Formula; Symmetry; System; Functional; Volume per atom [A^3/atom]; observed
LiPt; P-6m2; -; PET-OMAD-S (machine-learned potential); 13.4; volume 13.62 Å³/atom (diffraction)
zinc-blende BP; F-43m; -; PBE; 11.7; volume 11.68 Å³/atom (diffraction)
LiTlGe; F-43m; -; LDA; 21.2; -
tetragonal SiS2; I-42d; -3% biaxial strain in the (001) plane; PBEsol; 21.1; unstrained SiS2 (I-42d): volume 21.34 Å³/atom (diffraction)